Calculated properties

Measurements on ZnS (sphalerite, F-43m) find a band gap of 3.54 eV (298 K). HISS predicts that 15R-zinc sulphide (R3m) has a computed direct band gap of 3.950 eV. Experiment gives unstrained Hf2Ge (I4/mcm) a band gap of 0 eV (metallic, no gap). HISS+SOC predicts that Hf2Ge (I4/mcm) (+1.6% biaxial strain in the (110) plane) has a computed energy gap of 0.00 eV. HSE06 gives indium titanium fluoride (In2TiF6) (P-3m1) (+1.6% uniaxial strain along [1-100]) a computed energy gap of 3.99 eV. HLE17 predicts that GeMn2F6 (P-31m) has a max. atomic spin moment ms of 4.708 μB. HSE06 predicts that CaNbNO2 (I4/mcm) has a computed direct band gap of 1.821 eV. PET-MAD-S 1.6 (machine-learned potential) predicts that lanthanum nickel nitride (La3Ni2N6) (I4/mmm) (remark: not the ground state) has a VRH shear modulus G of 43.12 GPa, a Hill-averaged Young's modulus of 117.6 GPa, an elastic modulus C11 of 238.5 GPa, an elastic modulus C12 of 156.3 GPa, an elastic modulus C13 of 80.96 GPa and an elastic modulus C33 of 201.1 GPa. rev-vdW-DF2 predicts that hafnium tin telluride (HfSnTe4) (P-3m1) has a N(E) within ~0.4 eV of EF of 0.413 states/eV per atom. WC predicts that indium aluminum sulfide (InAlS3) (R3c) (+1% biaxial strain in the (0001) plane) has a computed energy gap of 1.46 eV. HSE06 predicts that Fe5CoPd2Ni2 (P4/mmm) (-1% biaxial strain in the (001) plane) (remark: doubtful: it relaxed to a cell whose proportions differ from the given one's by over 8%) has a net magnetic moment μ of 2.07 μB per atom. PET-OMat-S (machine-learned potential) predicts that V4Co4SiGe3 (P-43m) has an E_f of -0.42 eV atom⁻¹. vdW-DF-C09 predicts that Cu3AsSe4 (P-43m) has a lowest Γ-point phonon frequency excluding acoustic modes (imaginary reported as negative) of 47.74 cm⁻¹. SCAN+rVV10 gives ScInAl2N4 (C2/m) an electron band mass of 0.59 m_e. MS-B86bl gives Cs2LiMnH6 (P-3m1) a net magnetic moment μ of 0.20 μB per atom. BEEF-vdW predicts that Au4B4TeSSe6 (P1) (on the lattice of Ag4B4TeSSe6) has a computed direct band gap of 1.075 eV. HSE06 gives yttrium cobalt aluminum boride (Y2Co6Al3B) (P-6m2) (remark: doubtful) a net magnetic moment μ of 0.71 μB per atom. PBEsol predicts that Mg3Cd3S4Se2 (P3m1) has an elastic modulus C13 of 41.02 GPa, an elastic modulus C33 of 83.67 GPa, an elastic modulus C44 of 14.31 GPa, a polycrystalline Poisson's ratio ν (Hill average) of 0.367, a vL (polycrystal) of 4.467 km s⁻¹ and a transverse acoustic velocity vT in polycrystalline form of 2.046 km s⁻¹.